compound	space group	system	experiment	functional	remark	result
IrTiO₄	Cmmm, orthorhombic	-	-	GGA-PBEsol	-	distance from Ti to its farthest first-shell neighbor 1.973 Å
ZnPbO₂	P4/nmm, tetragonal	-	-	GGA-PBEsol	-	volume 17.7 Å3/atom
Mo₂Se₃Te	Pmm2, orthorhombic	-0.75% biaxial strain in the (010) plane	-	PBE+D3(BJ)	-	distance from Se to its farthest first-shell neighbor 2.537 Å; εzz (z normal to the (010) plane) 0.346 %
Zn2SeTe	P-6m2	-	-	PW91	doubtful: it includes the strain energy of another functional's geometry	formation energy per atom -0.26 eV per atom
antifluorite Li₂Se	-	-	-	HSE06@PBE	-	calculated direct band gap 4.278 eV
Fe5Co8C4	Cmmm	-	-	GGA-PBE	-	highest spin moment of any atom 2.860 Bohr magnetons
LiFeSi2	Cmcm	-	-	GGA-PBEsol	doubtful: it includes the strain energy of another functional's geometry	formation energy per atom -0.19 eV per atom
InHF₂	P4/mmm, tetragonal	-	-	MS2	-	calculated band gap 1.55 eV
ReMoS₄	P6̄m2, hexagonal	on the lattice of MoReSe4	-	LAK	-	density of states within about 0.2 eV of the Fermi energy 0.405 states/eV per atom
Na₃P	Fm3̄m, cubic	-	-	HSE03	-	calculated band gap 1.18 eV
Ba4Zr3SnO12	P4/mmm	+2% biaxial strain in the (001) plane	-	GGA-PBEsol	without LO-TO splitting	highest Γ-point phonon frequency 746 cm⁻¹
AlGa₂InSb₄	Cm, monoclinic	-	-	GGA-PBE	-	calculated band gap 0.00 eV
MgZnO2	R-3m	-	-	LDA	-	CBM effective mass 0.27 m0
VHfO₄	P4̄m2, tetragonal	-	-	MACE-MPA-0+D3(BJ) (machine-learned potential)	-	volume 10.3 Å3/atom
In₂CO	P3m1, trigonal	-	-	LAK	doubtful: it includes the strain energy of another functional's geometry	formation energy per atom -0.31 eV per atom
YLuO₃	P3m1, trigonal	+0.5% uniaxial strain along [11-20]	-	PET-OMat-S (machine-learned potential)	-	elastic strain energy 0.031 meV/atom; uniaxial stress σ (positive in tension) 0.187 GPa
Cu₇MnSb₄	Amm2, orthorhombic	+2% uniaxial strain along [001]	-	GGA-PBE	-	volume 16.9 Å3/atom
MnP-type PdGe	Pnma	-	a = 5.782, b = 3.481, c = 6.259 Å (diffraction, on the paper's own axes)	GGA-PBE	-	a-axis lattice constant 5.876 Å; b-axis length 3.558 Å; lattice parameter c 6.347 Å; density ρ 8.963 g/cm^3; nearest-neighbor distance averaged over all atoms 2.522 Å; shortest center-to-vertex distance in the Ge coordination polyhedron 2.522 Å
low cristobalite (SiO₂)	-	-1% uniaxial strain along [001]	-	Tersoff (force field)	-	elastic strain energy 0.221 meV/atom; uniaxial stress σ (positive in tension) -0.462 GPa
NiCo₃Si₄	R3, rhombohedral	-	-	GGA-PBEsol	-	formation energy per atom -0.69 eV per atom
MnNaAs	P4/nmm, tetragonal	-1.2% biaxial strain in the (110) plane	unstrained MnNaAs (P4/nmm): volume 20.87 Å³/atom (diffraction)	MACE-MPA-0+D3(BJ) (machine-learned potential)	-	volume 17.4 Å3/atom
SnCdAu₁₀	C2, monoclinic	+0.75% biaxial strain in the (001) plane	-	GGA-PBE	-	volume 18.9 Å3/atom
Ga₂BP₃	Cc, monoclinic	-	-	GGA-PBE	-	CBM effective mass 0.29 m0
Sn₂PbCaO₆	Pmm2, orthorhombic	on the lattice of CaPbZr2O6	-	HSE	-	calculated direct band gap 2.977 eV
SnZrHfS₆	P3m1, trigonal	-1% biaxial strain in the (0001) plane	-	PET-OMAD-S+D3(BJ) (machine-learned potential)	-	volume 20.3 Å3/atom
PdNiGe2	Pmn21	-	-	GGA-PBEsol	-	formation energy per atom -0.40 eV per atom
Zr₃HfN₄	C2/m, monoclinic	-2% uniaxial strain along [100]	-	PET-MAD-S 1.6 (machine-learned potential)	-	elastic strain energy 3.905 meV/atom; uniaxial stress σ (positive in tension) -5.183 GPa
Ti	Im3̄m, cubic	-	-	GGA-PBEsol	doubtful: the cell is unstable against strain in DFT	C11 99.89 GPa; C12 119.5 GPa; C44 40.06 GPa
MoVHfC₂	R3m, rhombohedral	-	-	GGA-PBE	-	formation energy per atom -0.49 eV per atom
hexagonal Na3Sb	P63/mmc	at 6 GPa	Na3Sb (P63/mmc) at ambient pressure: volume 29.48 Å³/atom (diffraction)	r²SCAN	-	volume 24.0 Å3/atom
PtHfS₄	P2/m, monoclinic	+2% biaxial strain in the (100) plane	-	GW (G0W0 from PBE)	doubtful: the step to a band edge, which was taken from another method's bands, may not hold here	calculated band gap 1.29 eV
Ti₃SrBa₂O₉	Cmmm, orthorhombic	at 20 GPa	-	rigid-ion Morse (force field)	-	volume 11.4 Å3/atom